Simulation summary

Within HSE06+D3, Sb4S3Se2Te (space group P3m1) (+1.5% uniaxial strain along [1-100]) is found to have a calculated band gap of 0.65 eV.
ScWF6 (space group Fm-3m) was studied in PBEsol, where its ν (Hill average) equals 0.364.
H4MnRb2 (space group I4/mmm) (in the unit cell of Rb2MgH4) was studied in PBEsol+DMFT, where its largest persistent d-electron local moment in the paramagnet equals 3.993 μ_B and its largest instantaneous d-shell moment m_inst equals 4.070 μ_B.
BiInSe2 (space group R3m) (R3m-ordered, unlike-pair fraction 55%) was studied in PET-OMAD-S (machine-learned potential), where its energy relative to the R3m ordering with 40% unlike pairs equals 19.03 meV/atom.
2H-CuO2Y (space group P6_3/mmc) (-4.5% biaxial strain parallel to (0001)) was studied in r2SCAN, where its electron effective mass m* equals 0.68 m0.
MoNb (space group Pm-3m) was studied in LDA, where its average volume per atom equals 16.0 Å³/atom.
Within PBEsol, Sr4NbSb3O14 (space group Cm) (+2% biaxial strain in the (001) plane) (remark: doubtful) is found to have a calculated band gap of 0.56 eV.
Within LDA, AuAlSe2 (space group I-42d) (remark: doubtful: the gap is so narrow that the bands may be inverted) is found to have a m_h* (harmonic average over directions) of 0.106 m0.
CsCl-type GaIr was studied in SCAN (remark: doubtful: it includes the strain energy of another functional's geometry), where its formation energy per atom equals -0.38 eV per atom. Experimentally, it has a formation enthalpy of -86.6 kJ/mol (298 K, direct synthesis calorimetry).
Within r2SCAN, C5Si2Ta2Ti (space group P3m1) (P = 15 GPa) is found to have a ΔV/V_0 of -6.341 %.
N2Sc3Sn2Ti (space group P3m1) ((0001) biaxial strain, ε_∥ = +1.6%, ε_⊥ = 0) was studied in SevenNet-l3i5 (machine-learned potential), where its strain energy per atom equals 7.332 meV/atom and its direction-averaged in-plane stress σ_ip (positive for tension) equals 4.304 GPa.
AgAl (space group Pmma) was studied in HSE06 (remark: doubtful: it includes the strain energy of another functional's geometry), where its formation energy per atom equals -0.02 eV per atom.
Within MACE-MPA-0 (machine-learned potential), PbGe8Si3 (space group P3m1) is found to have a lowest q = 0 optical phonon frequency ν_opt (minus sign if imaginary) of 33.31 cm-1.
AlCrO6Y2 (space group P4/mmm) was studied in M05-2X (remark: not the ground state), where its calculated band gap equals 7.11 eV.
Al3Cu6NbTi2 (space group P4/mmm) (-0.5% biaxial strain parallel to (001)) was studied in r2SCAN (remark: doubtful), where its strain energy per atom equals 0.453 meV/atom and its direction-averaged in-plane stress σ_ip (positive for tension) equals -1.002 GPa.
Within r2SCAN, GeNb4Pd4Si3 (space group Pm) (uniaxial [010] strain of -2.4%) is found to have a longest Pd–neighbour distance in the first coordination sphere of 3.174 angstrom and an average Poisson strain of 1.018 %.